MnV2O5 (#63) by r²SCAN+U → largest atomic magnetic moment 4.10 μB, magnetic polarization J 0.00 T, ferromagnetic stabilization energy relative to the lowest competing magnetic order -7 meV per magnetic atom
HoTiSi (#129) by r²SCAN (remark: 4f moments left out) → largest atomic magnetic moment 0.68 μB, magnetic polarization J 0.09 T, magnitude of the spin polarisation of the Fermi-level density of states 29 %, ferromagnetic stabilization energy relative to the lowest competing magnetic order 7 meV per magnetic atom; vs measured: ordered moment 9.4 μB (for Ho, give or take 0.3, at 2 K, by neutron diffraction, on a powder)
Ti2VO5 (#15) by r²SCAN+U → largest atomic magnetic moment 2.02 μB, magnetic polarization J 0.00 T, ferromagnetic stabilization energy relative to the lowest competing magnetic order -4 meV per magnetic atom
Ag2FeI4 (#121) by r²SCANh → largest atomic magnetic moment 3.55 μB, magnetic polarization J 0.00 T, ferromagnetic stabilization energy relative to the lowest competing magnetic order -2 meV per magnetic atom
Co2V2O7 (#14) by r²SCAN+U → largest atomic magnetic moment 2.59 μB, magnetic polarization J 0.00 T, ferromagnetic stabilization energy relative to the lowest competing magnetic order -3 meV per magnetic atom
MnCo3Ga4 (#123) by r²SCAN → largest atomic magnetic moment 3.20 μB, magnetic polarization J 0.25 T, magnitude of the spin polarisation of the Fermi-level density of states 17 %, ferromagnetic stabilization energy relative to the lowest competing magnetic order 36 meV per magnetic atom
V6AlSn (P4/mmm) by r²SCAN (remark: the magnetic order is undecided) → largest atomic magnetic moment 1.87 μB, magnetic polarization J 0.07 T, magnitude of the spin polarisation of the Fermi-level density of states 30 %
CsTlMnCl4 (#11) by r²SCAN+U+rVV10 → largest atomic magnetic moment 4.28 μB, magnetic polarization J 0.00 T, ferromagnetic stabilization energy relative to the lowest competing magnetic order -1 meV per magnetic atom
Co21Ga2B6 (#225) by revTPSS (remark: the magnetic order is undecided) → largest atomic magnetic moment 1.80 μB, magnetic polarization J 0.91 T, magnitude of the spin polarisation of the Fermi-level density of states 58 %
V2Fe3Si (#141) by r²SCAN → largest atomic magnetic moment 2.58 μB, magnetic polarization J 0.94 T, magnitude of the spin polarisation of the Fermi-level density of states 5 %, ferromagnetic stabilization energy relative to the lowest competing magnetic order 53 meV per magnetic atom
Cu2VO5 (C2/m) by r²SCAN+U (remark: the magnetic order is undecided) → largest atomic magnetic moment 0.55 μB, magnetic polarization J 0.11 T, ferromagnetic stabilization energy relative to the lowest competing magnetic order 0.0 meV per magnetic atom
Zn3MnFe8O16 (#160) by r²SCAN+U → largest atomic magnetic moment 4.02 μB, magnetic polarization J 0.00 T, ferromagnetic stabilization energy relative to the lowest competing magnetic order -65 meV per magnetic atom
Mo4O11 (#7) by r²SCAN+U → largest atomic magnetic moment 1.27 μB, magnetic polarization J 0.03 T, ferromagnetic stabilization energy relative to the lowest competing magnetic order -48 meV per magnetic atom
perovskite BaUO3 (#62) by r²SCAN (remark: the magnetic order is undecided) → largest atomic magnetic moment 1.65 μB, magnetic polarization J 0.27 T
FeNi6 (#148) by r²SCAN → largest atomic magnetic moment 3.11 μB, magnetic polarization J 1.12 T, magnitude of the spin polarisation of the Fermi-level density of states 70 %, ferromagnetic stabilization energy relative to the lowest competing magnetic order 65 meV per magnetic atom
PtVO4 (#109) by r²SCAN → largest atomic magnetic moment 0.83 μB, magnetic polarization J 0.00 T, ferromagnetic stabilization energy relative to the lowest competing magnetic order -6 meV per magnetic atom
Sc9Cd3O2 (#164) by r²SCAN (remark: the magnetic order is undecided) → largest atomic magnetic moment 0.14 μB, magnetic polarization J 0.08 T, magnitude of the spin polarisation of the Fermi-level density of states 31 %, ferromagnetic stabilization energy relative to the lowest competing magnetic order 2 meV per magnetic atom
AlMoO3 (C2/c) by r²SCAN+U → largest atomic magnetic moment 1.78 μB, magnetic polarization J 0.00 T
LiMnCl3 (#12) by r²SCAN+U+rVV10 → largest atomic magnetic moment 4.49 μB, magnetic polarization J 0.00 T, ferromagnetic stabilization energy relative to the lowest competing magnetic order -1 meV per magnetic atom
γ-TiAl (#123) by r²SCAN (remark: the magnetic order is undecided) → largest atomic magnetic moment 0.36 μB, magnetic polarization J 0.00 T, magnitude of the spin polarisation of the Fermi-level density of states 0.00 %, ferromagnetic stabilization energy relative to the lowest competing magnetic order -1 meV per magnetic atom
Y5Ru (#12) by r²SCAN → largest atomic magnetic moment 0.53 μB, magnetic polarization J 0.00 T, magnitude of the spin polarisation of the Fermi-level density of states 0.00 %, ferromagnetic stabilization energy relative to the lowest competing magnetic order -17 meV per magnetic atom
Mn6Fe2Co (#38) by r²SCAN → largest atomic magnetic moment 3.49 μB, magnetic polarization J 0.33 T, magnitude of the spin polarisation of the Fermi-level density of states 23 %
ScCoRu (#74) by revTPSS → largest atomic magnetic moment 0.93 μB, magnetic polarization J 0.00 T, magnitude of the spin polarisation of the Fermi-level density of states 0.00 %, ferromagnetic stabilization energy relative to the lowest competing magnetic order -11 meV per magnetic atom
Zr6CN2 (#162) by r²SCAN (remark: the magnetic order is undecided) → largest atomic magnetic moment 0.10 μB, magnetic polarization J 0.16 T, magnitude of the spin polarisation of the Fermi-level density of states 8 %